Calculated properties

HSE run on Zn₂CuSr₂Sb₃ (P6₃/mmc) finished: calculated smallest direct gap = 0.13 eV, bandgap calculated with spin–orbit coupling (SOC) = 0.00 eV
r²SCAN run on TcNa₄O₅ (P1̄) finished: calculated smallest direct gap = 0.50 eV
HSE run on Cs₂TiO₈P₂ (Pnma) finished: calculated smallest direct gap = 5.66 eV, bandgap calculated with spin–orbit coupling (SOC) = 5.64 eV
HSE run on α-CrPO4-type SrCo₂FeP₃O₁₂ finished: calculated smallest direct gap = 2.66 eV
HSE run on Zn₄RbAs₃ (P4/mmm) finished: calculated smallest direct gap = 0.69 eV, bandgap calculated with spin–orbit coupling (SOC) = 0.59 eV, calculated minimum direct band gap with spin-orbit coupling = 0.59 eV; vs lab value: band gap 0.58 eV (polycrystal, Arrhenius fit of intrinsic resistivity above 595 K)
HSE run on YbNaRb₂F₆ (R3̄) finished: calculated smallest direct gap = 6.80 eV
HSE run on β-TeI (C2/m) finished: calculated smallest direct gap = 1.62 eV, bandgap calculated with spin–orbit coupling (SOC) = 1.12 eV, calculated minimum direct band gap with spin-orbit coupling = 1.31 eV; vs lab value: band gap 0.78 eV (β, single crystal, thermal gap from conductivity, electrical conductivity vs temperature); TeI (α, P-1): optical gap 1.32 eV (single crystal, 300 K, allowed transition, optical absorption)
HSE run on YBrCl₂ (C2/m) finished: calculated smallest direct gap = 5.53 eV, bandgap calculated with spin–orbit coupling (SOC) = 5.25 eV
HSE run on BaAgScTe3 (P21/m) finished: calculated smallest direct gap = 1.03 eV, bandgap calculated with spin–orbit coupling (SOC) = 0.77 eV, calculated minimum direct band gap with spin-orbit coupling = 0.83 eV
HSE run on Li₂B₃O₄F₃ (P2₁2₁2₁) finished: calculated smallest direct gap = 8.51 eV, bandgap calculated with spin–orbit coupling (SOC) = 8.48 eV
HSE run on V₂Ba₂O₅ (P4/mmm) finished: calculated smallest direct gap = 0.23 eV
HSE run on Ba3LaInW2O12 (R3m) finished: calculated smallest direct gap = 4.52 eV, bandgap calculated with spin–orbit coupling (SOC) = 4.44 eV, calculated minimum direct band gap with spin-orbit coupling = 4.48 eV
HSE run on UPdBa₂O₆ (C2/m) finished: calculated smallest direct gap = 2.81 eV, bandgap calculated with spin–orbit coupling (SOC) = 2.73 eV, calculated minimum direct band gap with spin-orbit coupling = 2.73 eV
r2SCAN+rVV10 run on Fr2YInI6 (Fm-3m) finished: calculated smallest direct gap = 2.50 eV, bandgap calculated with spin–orbit coupling (SOC) = 2.44 eV, calculated minimum direct band gap with spin-orbit coupling = 2.44 eV
HSE run on CoZnLi₂F₆ (R3) finished: calculated smallest direct gap = 5.24 eV
HSE run on TcNa₂I₆ (R3̄) finished: calculated smallest direct gap = 1.86 eV